{"formula": "intermetallic VFe4Al3", "sg": "P4/mmm", "case": "Cd substitutional on Al (site 2 of 2), substituted fraction x = 1/12", "xc": "PBEsol", "unit cell dimension a [Å]": 2.844, "lattice constant c [Å]": 11.51, "average of the 8 shortest interatomic distances from the doping site [Å]": 2.595, "atomic volume change ΔΩ/Ω0 [%]": 1.946}
{"formula": "1T-HfTe2", "sg": "P-3m1", "case": "Se substitutional on Te, substituted fraction x = 1/18", "xc": "r2SCAN+D3(BJ)", "unit cell dimension a [Å]": 3.961, "lattice constant c [Å]": 6.754, "average of the 3 shortest interatomic distances from the doping site [Å]": 2.671, "atomic volume change ΔΩ/Ω0 [%]": -0.743}
{"formula": "intermetallic Cs3RbCd2Pb2", "sg": "Pm", "case": "In substitutional on Pb (site 2 of 2), substituted fraction x = 1/8", "xc": "HSE06", "unit cell dimension a [Å]": 7.405, "unit-cell parameter b [Å]": 7.091, "lattice constant c [Å]": 7.632, "average of the 2 shortest interatomic distances from the doping site [Å]": 2.852, "atomic volume change ΔΩ/Ω0 [%]": 0.297}
{"formula": "Ni2SnTe2", "sg": "P63/mmc", "xc": "r2SCAN+D3(BJ)", "unit cell dimension a [Å]": 3.862, "lattice constant c [Å]": 15.79, "density [g cm⁻³]": 7.999, "average nearest-neighbor distance [Å]": 2.548, "mean layer spacing [Å]": 7.895}
{"formula": "Ca2CuO3 (calcium copper oxide)", "sg": "Immm", "case": "Se substitutional on Cu, substituted fraction x = 1/5", "xc": "r2SCAN", "unit cell dimension a [Å]": 3.262, "unit-cell parameter b [Å]": 3.811, "lattice constant c [Å]": 12.18, "average of the 4 shortest interatomic distances from the doping site [Å]": 2.025, "atomic volume change ΔΩ/Ω0 [%]": 1.810}
{"formula": "Ni8P (nickel phosphide)", "sg": "I4/mmm", "case": "Co substitutional on Ni (next to 11 Ni and 1 P), substituted fraction x = 1/24", "xc": "r2SCAN", "unit cell dimension a [Å]": 7.323, "lattice constant c [Å]": 3.501, "average of the 12 shortest interatomic distances from the doping site [Å]": 2.455, "atomic volume change ΔΩ/Ω0 [%]": 0.160}
{"formula": "Y5Al3C4 (yttrium aluminum carbide)", "sg": "P4/mbm", "measured": "a = 10.844, c = 3.523 Å (single crystal, single-crystal diffraction)", "xc": "r2SCAN", "unit cell dimension a [Å]": 10.90, "lattice constant c [Å]": 3.517}
{"formula": "chalcopyrite AlAgSe2", "measured": "a = 5.968, c = 10.77 Å (chalcopyrite, 298 K)", "xc": "r2SCAN", "unit cell dimension a [Å]": 6.004, "lattice constant c [Å]": 10.93}
{"formula": "InGaN2 (indium gallium nitride)", "sg": "Amm2", "xc": "HSE06", "unit cell dimension a [Å]": 3.340, "unit-cell parameter b [Å]": 13.44, "lattice constant c [Å]": 9.467}
{"formula": "Ni5SiAs", "sg": "P4/mmm", "case": "Ga substitutional on As, substituted fraction x = 1/4", "xc": "r2SCAN", "unit cell dimension a [Å]": 3.578, "lattice constant c [Å]": 6.320, "average of the 8 shortest interatomic distances from the doping site [Å]": 2.368, "atomic volume change ΔΩ/Ω0 [%]": -0.100}
{"formula": "Si8CGe7", "sg": "Pmm2", "xc": "r2SCAN", "unit cell dimension a [Å]": 3.821, "unit-cell parameter b [Å]": 7.649, "lattice constant c [Å]": 10.79}
{"formula": "Ta2RuSi2 (tantalum ruthenium silicide)", "sg": "C2/m", "case": "Nb substitutional on Ta (10-fold site), substituted fraction x = 1/12", "xc": "r2SCAN", "unit cell dimension a [Å]": 9.813, "unit-cell parameter b [Å]": 3.833, "lattice constant c [Å]": 9.070, "average of the 10 shortest interatomic distances from the doping site [Å]": 2.775, "atomic volume change ΔΩ/Ω0 [%]": 0.072}
{"formula": "Ga3Al4P7 (gallium aluminum phosphide)", "sg": "Imm2", "case": "In substitutional on Al (site 1 of 2), substituted fraction x = 1/8", "xc": "r2SCAN", "unit cell dimension a [Å]": 3.888, "unit-cell parameter b [Å]": 27.22, "lattice constant c [Å]": 5.490, "average of the 4 shortest interatomic distances from the doping site [Å]": 2.522, "atomic volume change ΔΩ/Ω0 [%]": 1.577}
{"formula": "Lu4Zr3O12", "sg": "P1", "case": "Sc substituting for Lu (site 4 of 4), 25% Sc", "xc": "HSE06", "unit cell dimension a [Å]": 6.302, "unit-cell parameter b [Å]": 6.228, "lattice constant c [Å]": 6.285, "average of the 7 shortest interatomic distances from the doping site [Å]": 2.237, "atomic volume change ΔΩ/Ω0 [%]": -1.942}
{"formula": "Zn2HgS2Se", "sg": "P3m1", "case": "Mg substitutional on Hg, substituted fraction x = 1/4", "xc": "r2SCAN", "unit cell dimension a [Å]": 3.974, "lattice constant c [Å]": 9.825, "average of the 4 shortest interatomic distances from the doping site [Å]": 2.426, "atomic volume change ΔΩ/Ω0 [%]": -1.194}
{"formula": "HfTaNbC3", "sg": "P4mm", "xc": "r2SCAN", "unit cell dimension a [Å]": 3.204, "lattice constant c [Å]": 13.54}
{"formula": "BaIrO3 (barium iridium oxide)", "sg": "C2/c", "case": "Bi substitutional on Ba (10-fold site), substituted fraction x = 1/6", "xc": "r2SCAN", "unit cell dimension a [Å]": 5.735, "unit-cell parameter b [Å]": 9.923, "lattice constant c [Å]": 14.32, "average of the 10 shortest interatomic distances from the doping site [Å]": 2.748, "atomic volume change ΔΩ/Ω0 [%]": -0.605}
{"formula": "CsRbTl2I4 (cesium rubidium thallium iodide)", "sg": "P2/m", "case": "Pb substitutional on Tl (site 1 of 2), substituted fraction x = 1/8", "xc": "HSE06", "unit cell dimension a [Å]": 9.279, "unit-cell parameter b [Å]": 5.181, "lattice constant c [Å]": 8.922, "average of the 6 shortest interatomic distances from the doping site [Å]": 3.593, "atomic volume change ΔΩ/Ω0 [%]": 0.087}
{"formula": "L12 Pt3Zr", "measured": "a = 3.99 Å (diffraction)", "xc": "r2SCAN", "unit cell dimension a [Å]": 4.024, "density [g cm⁻³]": 17.24, "average nearest-neighbor distance [Å]": 2.845, "mean bond length at the Zr site for 12-fold coordination [Å]": 2.846}
{"formula": "FePd3Au", "sg": "C2/c", "xc": "r2SCAN", "unit cell dimension a [Å]": 4.780, "unit-cell parameter b [Å]": 13.84, "lattice constant c [Å]": 4.782}
{"formula": "intermetallic ScZrRh2", "sg": "Fm-3m", "case": "In substitutional on Zr, substituted fraction x = 1/8", "xc": "r2SCAN", "unit cell dimension a [Å]": 6.492, "average of the 8 shortest interatomic distances from the doping site [Å]": 2.859, "atomic volume change ΔΩ/Ω0 [%]": -0.280}
{"formula": "intermetallic Ta5Pd", "sg": "P4/mmm", "xc": "r2SCAN", "unit cell dimension a [Å]": 3.298, "lattice constant c [Å]": 9.658, "density [g cm⁻³]": 15.99, "average nearest-neighbor distance [Å]": 2.824, "minimum nearest-neighbour distance [Å]": 2.815}
{"formula": "intermetallic TaMn4Ru", "sg": "F-43m", "xc": "r2SCAN", "unit cell dimension a [Å]": 6.633}
{"formula": "intermetallic RhPt4", "case": "(110) thin film, t_film ≈ 9 Å, surface ∥ parent {210}_cubic", "xc": "PBEsol", "unit cell dimension a [Å]": 3.887, "unit-cell parameter b [Å]": 8.700, "average nearest-neighbor distance [Å]": 2.654, "thickness excluding van der Waals radii [Å]": 7.463}